Computed values

Formula  Symmetry  Case  Theory  Remark  Result  experiment
Hf4Rh4Sb3As  P-43m  on the lattice of Ti4Rh4Sb3As  HSE06  -  calculated smallest direct gap 1.723 eV; m_h* (harmonic average over directions) 0.332 mₑ  -
tetragonal cesium lead tribromide  -  -1% uniaxial strain parallel to [100]  r²SCANh  -  calculated smallest direct gap 2.697 eV  -
C4H4N6S2  C2/c  at 4 GPa  HSE06+D3(BJ)  -  calculated smallest direct gap 4.797 eV  -
RbLiAg2Te2  P-3m1  -  HSE06  -  calculated smallest direct gap 1.424 eV  -
wurtzite magnesium selenide  P6_3mc  -  GW (G₀W₀@PBE)  -  calculated smallest direct gap 4.142 eV  MgSe (zinc blende, F-43m): band gap 4.05 eV (300 K)
Sr2ZrTiO6  Fm-3m  -  LDA+U  -  calculated smallest direct gap 2.656 eV  -
Ga4Al4Te3SeS4  P3m1  uniaxial ε_[11-20] = -4.5%, ε_⊥ = 0  HSE06+D3  -  calculated smallest direct gap 1.007 eV; strain-induced change in total energy 18.09 meV atom⁻¹; applied uniaxial stress (σ > 0 for tension) -4.963 GPa  -
RbLiGeF6  P312  +1% biaxial strain in the (11-20) plane  PBEsol0  -  calculated smallest direct gap 9.393 eV; median optical excitation energy 19.36 eV  -
Sr2PbTiO6  P4mm  -  HSE06  -  calculated smallest direct gap 2.749 eV  -
Si2CN4  Aea2  -4.5% biaxial strain in the (010) plane, other dimensions held  WC  -  calculated smallest direct gap 4.263 eV  -
HfSn2S6  C2/m  -  rev-vdW-DF2  -  calculated smallest direct gap 0.819 eV  -
nitrogen  P-1  -  r²SCANh  -  calculated smallest direct gap 8.703 eV  N2 (Pa-3): optical gap 8.5 eV (film, 6 K, VUV absorption)
Bi2TeO6  Cmce  uniaxial ε_[010] = +2%, ε_⊥ = 0  DD-r²SCANH  -  calculated smallest direct gap 3.185 eV  -
epsilon-Bi2O3  Pccn  -  TM  -  calculated smallest direct gap 2.314 eV  Bi2O3 (β, tetragonal, P-421c): band gap 2.58 eV
ZrMoWO8  Cm  -  evGW0@PBEsol  -  calculated smallest direct gap 4.996 eV  -
AgAlIBr3  P1  -  HSE06  -  calculated smallest direct gap 4.531 eV; m_h* (harmonic average over directions) 1.673 mₑ  -
cinnabar (mercuric sulfide)  P3_221  +1.5% (11-20) biaxial strain  r²SCAN+D3(BJ)  doubtful: two programs disagree under rev-vdW-DF2  calculated smallest direct gap 1.771 eV  unstrained HgS (red HgS, P3121): band gap 2.1 eV
LiH2I  P2_1/m  -  DSH  -  calculated smallest direct gap 7.449 eV  -
CaH2  Fm-3m  -  HSE06  -  calculated smallest direct gap 4.192 eV; median optical excitation energy 7.977 eV; total-energy difference E − E_P63/mmc -41.04 meV atom⁻¹  -
Al3AuO6  P-1  under 4 GPa  HSE06  -  calculated smallest direct gap 3.613 eV  -
Li2CaPH  Cmcm  in the unit cell of Li2SrPH  GW (G₀W₀@HSE06)  -  calculated smallest direct gap 2.679 eV  -
CaSnZn2O4  Pmm2  -  HSE06  -  calculated smallest direct gap 2.877 eV  -
InYAl2N4  P3m1  -  LDA  -  calculated smallest direct gap 1.378 eV  -
cotunnite-type SnCl2  Pnma  -  evGW@r²SCAN  -  calculated smallest direct gap 4.334 eV  band gap 3.9 eV (300 K, diffuse reflectance)
Zn2LaAuTe4  P2/m  -  HSE06  doubtful  calculated smallest direct gap 0.351 eV  -
calcium orthovanadate  C2/m  -0.75% uniaxial strain parallel to [010]  evGW@r²SCAN  -  calculated smallest direct gap 7.193 eV  unstrained Ca3V2O8 (R3c): optical gap 3.5 eV (fundamental absorption boundary, optical absorption)
MgCd5S3Te3  P3m1  -  HSE06  -  calculated smallest direct gap 0.971 eV  -
Ag2TiS3  Cc  -  PBEsol  -  calculated smallest direct gap 1.031 eV  -
KRbCd2Co2Cl12  C2  -  PBEsol  -  calculated smallest direct gap 1.315 eV  -
ZrTiSnS6  P3m1  -  B3LYP  -  calculated smallest direct gap 1.756 eV  -
CO2  Pbcn  -  rMS-RPBEl  -  calculated smallest direct gap 7.465 eV  -
KNa2YCl6  R3  -1.5% (0001) biaxial strain  MN12-SX  -  calculated smallest direct gap 6.271 eV  -